Simulation summary

| Compound | Symmetry | System | Method | Remark | Calculated band gap Eg [eV] | expt. |
|---|---|---|---|---|---|---|
| monoclinic In2Ag6Cu3 | #12 | - | HSE06 | - | 0.00 | - |
| LaZrPt2Ge2 | P-3m1 | - | HSE06 | - | 0.00 | - |
| monoclinic Zn4AuCdCa2 | #6 | - | PBEsol | doubtful: it relaxed to a cell whose proportions differ from the given one's by over 8% | 0.00 | - |
| open-framework Si (Si24) | - | - | GFN1-xTB (tight binding) | - | 0.47 | band gap 1.3 eV (Si24, orthorhombic, direct, approximate value) |
| monoclinic BiO2 | #15 | +2% biaxial strain in the (001) plane | HSE06 | - | 2.12 | unstrained BiO2 (C2/c): optical gap 2.0 eV (at an unstated temperature) |
| Y4Hf3Zr3O18 | Cm | at 5 GPa | DD-r2SCANH | - | 5.33 | - |
| rhombohedral C6F15P | #148 | at 3 GPa | r2SCANh | - | 5.95 | - |
| rhombohedral Ga7Sb3As4 | #160 | - | r2SCAN | - | 0.00 | - |
| tetragonal PtTiO4 | #113 | - | PBEsol | - | 0.88 | - |
| orthorhombic ZnCo3Y4 | #25 | +0.5% biaxial strain in the (010) plane | PBEsol | - | 0.00 | - |
| Pd2CoSn4 | C2/m | +3% biaxial strain in the (001) plane | PBEsol | - | 0.00 | - |
| rhombohedral PtV3TiZr | #160 | - | rMS-RPBEl | - | 0.00 | - |
| trigonal PbGeSi | #164 | +1.2% biaxial strain in the (0001) plane | HSE06 | - | 0.00 | - |
| Tl2AsGeH | P21/m | - | HSE06 | - | 0.00 | - |
| triclinic CoRu5Nb2Ta2 | #2 | - | BEEF-vdW | - | 0.00 | - |
| CrSeBr | C2/m | spins 120° spiral | HSE12 | - | 2.29 | - |
| orthorhombic HoSCl | #59 | at 2 GPa | rev-vdW-DF2+SOC | - | 0.21 | - |
| Ni2In-type Mn2Sn | P63/mmc | spins alternating (11-20) planes | r2SCAN-L | - | 0.00 | - |
| trigonal AlIn2N2Sb | #156 | - | HSE06 | - | 0.00 | - |
| monoclinic SnCu4Ni2Sb7 | #6 | - | PBEsol | - | 0.00 | - |
| monoclinic Pt6Co2FeMn | #11 | - | HSE06 | not the ground state | 0.00 | - |
| rhombohedral BeCs4As2 | #166 | - | mBEEF | - | 1.34 | - |
| triclinic ZrICl | #1 | P1 order | SOGGA11-X | - | 2.43 | - |
| orthorhombic Al2CuIr | #67 | -1.6% uniaxial strain along [010] | rMS-RPBEl | - | 0.00 | - |